Formula; Symmetry; System; Theory; Remark; Theoretical band gap [eV]; experimental value
(100)-oriented zirconium titanate surface; Pmn2₁; 7.8 Å thick; HSE03; -; 5.25; bulk ZrTiO4 (alloy, Pbcn): band gap 3.65 eV (diffuse reflectance at room temperature)
AgInI4; P2/m; sheet, 2 layers; PBE+D3(BJ); -; 0.60; -
(110)-oriented ZrHfN₂ surface; P4/mmm; 6.9 Å thick; PBE; -; 0.00; -
ZnMnPCl; R3m; -; PBE+D3(BJ); not the ground state; 0.00; -